Computed values

compound & space group & system & experiment & functional & remark & result \\
\hline
Fe$_{3}$YBa$_{2}$O$_{8}$ & P4/mmm, No. 123 & - & ordered moment 3.8 μB (for Fe, 10 K, neutron diffraction) & r2SCAN meta-GGA & not the ground state & density of states within about 0.4 eV of the Fermi level 0.181 states/eV per atom; spin polarisation near the Fermi level -57.98 %; largest spin moment on one atom 3.843 μB \\
NiRb$_{2}$Sb$_{2}$ & Cmcm, No. 63 & - & - & HISS+SOC & - & calculated band gap 1.4 eV \\
CsHgFCl2 & P21/m & (010) surface, 4.5 Å film & - & DFT (PBEsol) & doubtful: the cells may differ in a second way, such as a distortion that only some of them made, so their differences needn't come from the stated change & ionization energy 6.4 eV \\
Zn$_{3}$AuSr(1 0 0) surface & I4mm, No. 107 & 4.3 Å film & - & HSE06 hybrid DFT & doubtful & density of states within about 0.2 eV of the Fermi level 0.294 states/eV per atom \\
Ag3ZnIn8 & - & (111) film, about 11 Å thick, with Sn for the outermost In & - & r2SCAN meta-GGA & - & density of states within about 0.2 eV of the Fermi level 0.462 states/eV per atom \\
Ca3Cu2Al7 & C2/m & Pd substituting for Cu, 1 in 6 & - & DFT (PBEsol) & - & lattice constant a 9.593 Å; lattice constant b 5.537 Å; lattice constant c 9.113 Å; mean distance from the doped site to its 6 nearest neighbours 2.562 Å; change in volume per atom 0.427 % \\
cubic BAs & F-43m & Sn substituting for B, 1 in 27 & undoped BAs (cubic (zinc blende), F-43m): band gap 1.82 eV (single crystal, 300 K, UV-visible absorption) & HSE06 hybrid DFT & - & calculated widest gap near the Fermi level 1.690 eV; calculated gap between filled and empty levels 0.000 eV \\
RhSr$_{3}$N$_{3}$(0001) surface & P6$_{3}$/m, No. 176 & 7.9 Å film & - & DFT (PBEsol) & - & work function 2.9 eV \\
ZnMg$_{2}$Si(0 1 0) surface & Amm2, No. 38 & 5.8 Å film & - & MS-PBEl & doubtful: it includes the strain energy of another functional's geometry & surface energy 0.9 J/m2 \\
Fe$_{25}$Al$_{2}$ & I4/mmm, No. 139 & middle pair & - & r2SCAN meta-GGA & - & density of states within about 0.4 eV of the Fermi level 0.692 states/eV per atom; spin polarisation near the Fermi level -57.56 %; net spin moment of the cell 66.75 μB; largest spin moment on one atom 2.893 μB \\
HgMgS$_{2}$(0 1 0) surface & Pna2$_{1}$, No. 33 & 4.1 Å film & - & AM05 & doubtful: it includes the strain energy of another functional's geometry & surface energy 0.3 J/m2 \\
Ba$_{2}$CN$_{2}$BrI & P1, No. 1 & - & - & HSE06 hybrid DFT & - & mean electron effective mass 0.43 m_e \\